{"compound": "Bi2PtO2", "space_group": "I4/mmm", "method": "r²SCAN+rVV10", "density [g/cm³]": 12.53, "cohesive energy [eV/atom]": 4.04, "states at Fermi level [per eV per atom]": 0.022}
{"compound": "Sn2GeTe3", "space_group": "P-3m1", "method": "r²SCAN+rVV10", "net magnetic moment [μB/atom]": 0.00}
{"compound": "CuZr3S6", "space_group": "R-3", "system": "compare: mixture", "method": "RPBE", "volume in RPBE [Å³ per atom]": 21.37, "formation energy in RPBE [eV per atom]": -1.294}
{"compound": "lithium magnesium germanate (Li2MgGeO4)", "space_group": "P2/c", "method": "DFT-r2SCAN", "bulk modulus [GPa]": 129}
{"compound": "Rb4N5S2(N3)", "space_group": "Pmm2", "method": "r²SCAN+rVV10", "net magnetic moment [μB/atom]": 0.00}
{"compound": "K3Au3Sb2", "space_group": "R-3m", "method": "derived from HSE06 under pressure (with r²SCAN's cells and pressures)", "size of the slope of the HSE06 band gap with the logarithm of the volume [eV]": 2.06}
{"compound": "cesium hexachlorotantalate(V) (CsTaCl6)", "space_group": "R-3", "method": "r²SCAN+rVV10", "density [g/cm³]": 3.87, "energy above competing phases [meV/atom]": 7, "cohesive energy [eV/atom]": 4.04}
{"compound": "Ti2MoRu", "space_group": "Fm-3m", "method": "DFT-r2SCAN", "density [g/cm³]": 8.12, "energy above competing phases [meV/atom]": 76, "cohesive energy [eV/atom]": 5.72, "states at Fermi level [per eV per atom]": 0.83}
{"compound": "LiNiFeO4", "space_group": "Imma", "method": "DFT-r2SCAN", "volume [Å³/atom]": 9.4}
{"compound": "NiTeO4", "space_group": "P2/c", "method": "DFT-r2SCAN", "computed least direct gap [eV]": 1.13}
{"compound": "Y2Ni2BiSb", "space_group": "Cm", "method": "DFT-r2SCAN", "net magnetic moment [μB/atom]": 0.00}
{"compound": "PtBiSb", "space_group": "P213", "method": "r²SCAN+rVV10", "bulk modulus [GPa]": 109}
{"compound": "cubic perovskite BaVO3", "method": "DFT-PBE", "volume [Å³/atom]": 12.3}
{"compound": "CuNb2S4", "space_group": "Pmc21", "method": "DFT-PBE", "volume [Å³/atom]": 18.6}
{"compound": "IrGa3", "space_group": "P42/mnm", "method": "DFT-r2SCAN", "computed band gap [eV]": 0.19}
{"compound": "Zr5Pt3Cu", "space_group": "P63/mcm", "method": "DFT-r2SCAN", "computed band gap [eV]": 0.00}
{"compound": "W3Te2S4", "space_group": "Cm", "method": "r²SCAN+D4", "density [g/cm³]": 8.30, "energy above competing phases [meV/atom]": 50}
{"compound": "SrMgNiH4", "space_group": "P213", "experimental value": "volume 11.71 Å³/atom (diffraction)", "method": "DFT-r2SCAN", "volume [Å³/atom]": 11.6}
{"compound": "Na7Bi3O10", "space_group": "C2/m", "method": "r²SCAN+D3", "net magnetic moment [μB/atom]": 0.00}
{"compound": "OH2I2", "space_group": "C2/m", "system": "no spin", "method": "r²SCAN+D4", "formation energy [eV/atom]": -0.55}
{"compound": "lutetium(III) sulfide (Lu2S3)", "space_group": "R-3c", "method": "DFT-HSE06", "formation energy [eV/atom]": -2.23}
{"compound": "Cr2V3O6", "space_group": "C2/m", "method": "r²SCAN+U", "net magnetic moment [μB/atom]": 0.00}
{"compound": "CsCoF4", "space_group": "P-62m", "method": "r²SCAN+U", "density [g/cm³]": 4.34}
{"compound": "copper barium tin sulfide (BaCu2SnS4)", "space_group": "P3121", "method": "DFT-HSE06", "net magnetic moment [μB/atom]": 0.00}